DFT results

crystal  space group  case  theory  remark  result  experiment
lithium (Li)  Im-3m  -  PBE+D3  from a calculation that gave no moduli  elastic stiffness constant C11 16.2 GPa; elastic stiffness constant C12 15.3 GPa; elastic stiffness constant C13 15.3 GPa; elastic stiffness constant C33 16.2 GPa; elastic stiffness constant C44 11.7 GPa; elastic stiffness constant C66 11.7 GPa  C11 13.5 GPa (cubic, single crystal, 298 K, adiabatic), C12 11.4 GPa (300 K), C44 9.6 GPa (single crystal)
Y-124 (Y-124)  -  -  GGA-PBE  -  V/N 13.8 Å³ per atom  volume 13.49 Å³/atom (295 K, diffraction)
SiS2-type beryllium chloride  -  -  r2SCANh  -  calculated electronic band gap 7.93 eV  -
KB6  Pm-3m  -  vdW-DF-cx  -  E_form -0.04 eV atom⁻¹  -
perovskite lanthanum indate  -  -  r2SCAN0  -  calculated smallest direct gap 5.62 eV  -
monoclinic thallium gallium diselenide  C2/c  -  HSEsol  -  calculated electronic band gap 1.78 eV  band gap 1.95 eV (monoclinic, indirect)
calcite-type magnesium carbonate  -  -  HSE06+D3  -  K_0 119 GPa  bulk modulus 111 GPa (calcite-type rhombohedral, single crystal, single-crystal XRD under pressure)
Ba5B3O9F  Pnma  -  rev-vdW-DF2  -  calculated electronic band gap 4.06 eV  optical gap 5.3 eV (orthorhombic, Sr5(BO3)3F type, single crystal, 300 K, optical absorption)
rock-salt niobium carbide  -  -  PET-OMAD, harmonic, on a structure that the potential relaxed and DFT didn't  without LO-TO splitting  highest phonon wavenumber at q = 0 (without LO–TO splitting) 519 cm^-1  zone-centre TO phonon 17 THz (zone-centre optical mode, TO and LO not distinguished)
AuCu3-type uranium trialuminide  -  -  PBE0  -  U spin magnetic moment m_s 2.42 Bohr magnetons  -
ceria (CeO2)  -  -  revTPSS  without LO-TO splitting  highest phonon wavenumber at q = 0 (without LO–TO splitting) 432 cm^-1  highest zone-centre phonon 464 cm⁻¹ (cubic fluorite, ceramic, 300 K, Raman scattering)
lithium nitride (Li3N)  P6/mmm  -  HSE  -  cell parameter a 3.595 Å; c-axis lattice parameter 3.839 Å  a = 3.658, c = 3.882 Å (hexagonal)
CuMnO2  C2/m  -  r2SCAN+U, at 300 K with vibrations  -  V/N 11.7 Å³ per atom  volume 11.38 Å³/atom (diffraction)
FeOCl  Pmmn  -  GGA-PBEsol  -  elastic stiffness constant C33 7.6 GPa; elastic stiffness constant C44 2.6 GPa; elastic stiffness constant C66 44.5 GPa  -
Ag2KSbS3  P-1  at the r2SCAN geometry  GLLB-SC  -  calculated electronic band gap 3.09 eV  -
La5Ge3  P63/mcm  -  PBE0  -  E_form -0.85 eV atom⁻¹  -
löllingite-type ruthenium diarsenide  -  at the r2SCAN geometry  r2SCAN0  -  calculated electronic band gap 1.70 eV  band gap 0.69 eV (powder, temperature-dependent resistivity)
rhombohedral antimony triiodide  R-3  -  GGA-PBEsol  -  V/N 41.2 Å³ per atom  volume 42.20 Å³/atom (diffraction)
Li4GeS4  Pnma  -  SCAN  -  E_form -1.22 eV atom⁻¹  -
Ca2CuO3  Immm  -  rev-vdW-DF2  in its own antiferromagnetic order  magnetic moment 0.00 μB per atom  -
RhHf  Pm-3m  -  BLYP  -  E_form -0.86 eV atom⁻¹  formation enthalpy -191.6 kJ/mol, or -0.9929 eV/atom (experimental value quoted from Topor and Kleppa)
T′-neodymium cuprate  -  -  r2SCAN0  4f moments left out  Cu spin magnetic moment m_s 0.71 Bohr magnetons  ordered moment 0.46 μB (for Cu, 80 K, neutron powder diffraction)
WCoBa2O6  Fm-3m  -  r2SCAN+D4  -  cell parameter a 8.084 Å  a = 8.106 Å (cubic double perovskite, rock-salt ordered, 300 K, neutron powder diffraction)
Pb3BiP3O12  Cc  at the r2SCAN geometry  HISS  -  calculated electronic band gap 5.69 eV  -
Sr2InNbO6  P21/c  -  HSE  -  V/N 13.3 Å³ per atom  volume 13.36 Å³/atom (diffraction)
sodium lutetium sulfide (NaLuS2)  R-3m  -  BEEF-vdW  -  V/N 22.1 Å³ per atom  volume 21.49 Å³/atom (293 K, diffraction)
D022 tantalum trialuminide  I4/mmm  -  r²SCAN  -  E_coh 5.05 eV atom⁻¹  cohesive energy 4.79 eV per atom (DO22, derived from heat of formation)
Heusler MnCo2Ge  -  -  MS2  -  Co spin magnetic moment m_s 1.04 Bohr magnetons; Mn spin magnetic moment m_s 2.97 Bohr magnetons  ordered moment 0.93 μB (for Co, XMCD), ordered moment 3.25 μB (for Mn, XMCD)
Pb2V3O18Se5  Pnma  -  HSE  in its own antiferromagnetic order  magnetic moment 0.00 μB per atom  -
HgYCsSe3  Cmcm  r2SCAN+rVV10 optimized structure  QSGW with the vertex  -  calculated electronic band gap 3.06 eV  band gap 2.54 eV (orthorhombic, single crystal, (001) face, measured on (001) crystal face)
Cs2Sb  Pnma  -  HSE06, corrected for spin-orbit coupling  it relaxed far from the starting structure  calculated smallest direct gap 0.54 eV  -
hexagonal yttrium manganite  P6_3cm  -  PBE0  -  calculated electronic band gap 3.40 eV  optical gap 1.28 eV (hexagonal, single crystal, 298 K, absorption edge)